Calculated properties

Q: What does r²SCAN give for the Co3Sn2Ge(10-10) surface [P6/mmm]?
A: The surface energy is 1.06 J/m².

Q: What does r²SCAN give for TlSbO2 [I-4]?
A: The density is 7.48 g/cm³, the energy above competing phases is 23 meV/atom and the cohesive energy is 3.76 eV/atom.

Q: What does r²SCAN+U give for Be4Al7CrO16 [Pm]?
A: The largest atomic moment is 2.43 μB, the magnetisation is 0.00 T and the lead of parallel spins over the best other order is -1 meV per magnetic atom.

Task: estimate the Boltzmann equation in PET-OMat, on a structure that the potential relaxed and DFT didn't result for Mg3NiO4 [Pm-3m] (temperature: 300) (remark: without scattering by spins).
Answer: mean lattice thermal conductivity at 300 K by the Boltzmann equation in a learned potential 26.32 W/(m K), lattice thermal conductivity in its best direction at 300 K by the Boltzmann equation in a learned potential 26.32 W/(m K), lattice thermal conductivity in its worst direction at 300 K by the Boltzmann equation in a learned potential 26.32 W/(m K), ratio of the best direction's lattice thermal conductivity to the worst's at 300 K by the Boltzmann equation in a learned potential 1.00, mean lattice thermal conductivity with one isotope of each element at 300 K by the Boltzmann equation in a learned potential 27.53 W/(m K) and lattice thermal conductivity along a at 300 K by the Boltzmann equation in a learned potential 26.32 W/(m K)

Task: estimate the r²SCAN+U result for MgThV2O8 [Pc].
Answer: density 4.96 g/cm³

Q: What does r²SCAN give for Ta2PbC [P63/mmc]?
A: The density is 14.64 g/cm³, the energy above competing phases is 299 meV/atom, the cohesive energy is 6.81 eV/atom and the states at Fermi level is 0.33 per eV per atom.

Q: What does r²SCAN give for Ba2Te7O16 [Cm]?
A: The magnetic moment is 0.00 μB per atom.

Task: estimate the r²SCAN+U result for CsCuO [P21/c].
Answer: volume 24.3 Å³ per atom
Experiment gives CsCuO (Ama2) a volume of 25.60 Å³/atom (diffraction).